First-principles data

## Cl3Cs2Tl in Immm, (001) biaxial strain, ε = -1.5%
PBEsol results
atomic volume: 37.0 A^3/atom

## PSi in P-3m1, (0001) biaxial strain, ε = -1%
optB88-vdW results
atomic volume: 20.9 A^3/atom
experiment: unstrained PSi (Cmc21): volume 20.64 Å³/atom (293 K, diffraction)

## AsCs2F5 in I4mm
HSE06 results
atomic volume: 23.7 A^3/atom

## La2SrZn3 in P4/mmm
PET-MAD-S 1.6 (machine-learned potential) results
atomic volume: 27.3 A^3/atom